formula & space group & case & theory & remark & bulk modulus [GPa] & observed \\
\hline
Sc3InN4 & R-3m & - & DFT (r2SCAN) & - & 207 & - \\
Ru11Ir & Pmm2 & - & SevenNet-l3i5 (machine-learned potential) & - & 318 & - \\
Al4PAs3 & Pmm2 & - & DFT (PBEsol) & - & 76 & - \\
orthorhombic Ga$_3$PAs$_2$ & Imm2 & lattice parameters set to In$_3$PAs$_2$ values & PET-OMAD-S (machine-learned potential) & - & 21 & - \\
tetragonal SiSe$_2$ & I-42d & lattice parameters set to GeSe$_2$ values & PET-OMat-S (machine-learned potential) & - & 13 & - \\
hexagonal LuGaO$_3$ & P6$_3$cm & - & SevenNet-l3i5 (machine-learned potential) & - & 170 & - \\
hexagonal ordered In$_{0.5}$Ga$_{0.5}$Se & P-6m2 & - & r2SCAN+D3(BJ) & - & 32 & - \\
orthorhombic W$_2$MoO$_9$ & Cmmm & - & PET-OMAD-S (machine-learned potential) & - & 173 & - \\
rock-salt ZrN & Fm-3m & - & revPBE & - & 241 & bulk modulus = 216 GPa (single crystal, from measured single-crystal elastic constants) \\
rocksalt TlI & - & - & r2SCAN+rVV10 & - & 18 & TlI (Cmcm): bulk modulus = 17.1 GPa \\
L12 NbZn$_3$ & - & - & DFT (PBEsol) & - & 141 & - \\
In2GaAlSb4 & Pmm2 & - & PET-OMAD-S (machine-learned potential) & - & 44 & - \\
tetragonal TaRuCu$_2$ & P4/mmm & - & DFT (PBE) & - & 200 & - \\
trigonal ordered Sn$_{0.25}$Ge$_{1.75}$Pb & P3m1 & - & PET-MAD-S 1.6 (machine-learned potential) & - & 47 & - \\
monoclinic TiPtS$_2$Se$_2$ & P2/m & - & PBE+D3(BJ) & - & 42 & - \\
monoclinic ordered MoSe$_{0.25}$S$_{1.75}$ & Cm & - & GFN1-xTB (tight binding) & doubtful: it relaxed to a cell whose proportions differ from the given one's by over 8% & 51 & - \\
hexagonal ordered BiGa$_{0.5}$In$_{0.5}$S$_3$ & P-6m2 & - & MACE-MPA-0 (machine-learned potential) & - & 59 & - \\
rhombohedral Co$_2$Cu$_3$ & R-3m & - & EAM (force field) & - & 135 & - \\
trigonal ordered KMgP$_{0.5}$Sb$_{0.5}$ & P3m1 & - & DFT (PBE) & - & 21 & - \\
h-ScN & P6$_3$/mmc & - & DFT (PBEsol) & - & 171 & ScN (Fm-3m): bulk modulus = 221 GPa (powder, synchrotron XRD in a diamond anvil cell to 53.9 GPa) \\
orthorhombic ordered CuTa$_{0.5}$Nb$_{0.5}$S$_3$ & Pmc2$_1$ & - & PET-OMAD-S (machine-learned potential) & - & 49 & - \\
ZrSiC2 & P63mc & - & PET-OMat-S (machine-learned potential) & - & 162 & - \\
fcc Co & - & - & DFT (PBEsol) & - & 239 & bulk modulus = 187 GPa (fcc) \\
cubic CsPbBr$_3$ & - & - & DFT (PBEsol) & - & 22 & CsPbBr3 (Pnma): bulk modulus = 15.5 GPa \\
fcc Ag & - & - & MACE-MPA-0 (machine-learned potential) & - & 82 & bulk modulus = 100 GPa (fcc, commercial purity) \\
rhombohedral ordered YSc$_{0.5}$In$_{0.5}$N$_2$ & R3m & - & SevenNet-0+D3(BJ) (machine-learned potential) & - & 163 & - \\
trigonal Cu$_2$CdSnO$_4$ & P312 & - & MACE-MPA-0 (machine-learned potential) & - & 102 & - \\
cubic Ni$_2$AgSn & Fm-3m & - & MACE-MPA-0 (machine-learned potential) & - & 132 & - \\
fcc Rh & - & - & DFT (PBE) & - & 259 & bulk modulus = 270.5 GPa (fcc) \\
tetragonal ordered TlI$_{0.5}$Br$_{0.5}$ & P4/mmm & - & DFT-LDA & - & 28 & - \\
AuGaS3 & Cc & - & PET-MAD-S 1.6 (machine-learned potential) & - & 40 & - \\
orthorhombic Ta$_2$WC$_3$ & Cmcm & - & DFT (PBEsol) & - & 360 & - \\